DFT results

| Formula | Space group | System | Method | Remark | Result | measured |
|---|---|---|---|---|---|---|
| AlSiS | R-3m | - | HSE06+D3(BJ) | - | calculated band gap 1.54 eV | - |
| La3Hf2ScGa6 | Cmmm | - | r²SCAN | - | crystal density 7.723 g cm⁻³; avg. NN distance r<sub>NN</sub> 2.935 angstrom; unit-cell parameter a 5.062 angstrom; lattice parameter b 15.09 angstrom; lattice parameter c 6.963 angstrom; average distance from Sc to its 8 nearest neighbors 2.893 angstrom | - |
| Lu2Sn | P63/mmc | - | SevenNet-0 (machine-learned potential) | - | cell volume per atom 26.3 Å³ per atom | - |
| CaAl2S4 | R-3m | - | HSE06+D3 | - | cell volume per atom 22.4 Å³ per atom | - |
| trigonal Al<sub>2</sub>NP | #156 | - | PET-OMat-S (machine-learned potential) | - | formation energy -0.71 eV/atom | - |
| hexagonal GeSe<sub>2</sub> | #186 | -4.5% biaxial strain in the (0001) plane | optPBE-vdW | - | cell volume per atom 23.0 Å³ per atom | - |
| monoclinic VTi<sub>2</sub>Se<sub>4</sub>Te<sub>2</sub> | #12 | - | HSE | - | near-Fermi-level density of states (DOS, window half-width ≈ 0.2 eV) 0.202 states/eV per atom; spin polarization near the Fermi level 32.82 %; maximum site-projected spin moment 1.724 μB | - |
| Na2MgSiTe4 | I-42m, tetragonal | with the lattice vectors of Na2MgSiSe4 | MACE-MPA-0 (machine-learned potential) | - | wavenumber of the lowest-lying optical phonon at the Brillouin zone centre (negative if imaginary) 53.95 cm-1 | - |
| hawleyite (CdS) | - | +1% uniaxial strain along [110] | PBEsol on HSE06 bands + spin-orbit coupling | - | direction-averaged μ<sub>e</sub> at 300 K 412.1 cm2/V·s; electron mobility parallel to the applied stress at 300 K 419.1 cm2/V·s; mean transverse electron mobility (⊥ to the loading axis, 300 K) 408.6 cm2/V·s; isotropically averaged hole mobility (T = 300 K) 31.02 cm2/V·s; hole mobility along the stress direction at 300 K 25.44 cm2/V·s; average μ<sub>h</sub> normal to the stress axis at 300 K 33.81 cm2/V·s | unstrained CdS (hexagonal, P63mc): hole mobility 50 cm²/(V s) (300 K, highest reported); unstrained CdS (sphalerite, F-43m): electron mobility 20 cm²/(V s) |
| tetragonal Sc<sub>3</sub>ZrSn<sub>2</sub> | #115 | - | r²SCAN | - | near-Fermi-level density of states (DOS, window half-width ≈ 0.2 eV) 0.758 states/eV per atom | - |
| trigonal B<sub>2</sub>NP | #156 | - | mBJ | doubtful | conduction-band effective mass 0.49 m_0 | - |
| Na2PdH6 | Fm-3m | - | PET-MAD-S 1.6 (machine-learned potential) | - | Voigt–Reuss–Hill shear modulus 20.56 GPa; polycrystalline Young's modulus (Hill) 47.18 GPa; elastic constant C<sub>11</sub> 47.76 GPa; elastic constant C<sub>12</sub> 9.60 GPa; elastic constant C<sub>44</sub> 21.61 GPa; VRH Poisson's ratio 0.148 | - |
| SrS2 | I4/mcm | - | HSE | - | calculated band gap 2.38 eV | SrS2 (C2/c): band gap 2.47 eV (nanostructure, diffuse reflectance) |
| CaNiF6 | R-3 | +3% uniaxial strain along [1-100] | r²SCAN | - | cell volume per atom 12.9 Å³ per atom | - |
| monoclinic CaCd<sub>2</sub>GaAl | #5 | - | LDA | - | near-Fermi-level density of states (DOS, window half-width ≈ 0.4 eV) 0.339 states/eV per atom | - |
| orthorhombic Pd<sub>2</sub>Ag<sub>2</sub>Ga | #69 | - | PET-OMAD-S (machine-learned potential) | - | ω<sub>max</sub>(Γ) of the simulation cell 229.0 cm-1 | - |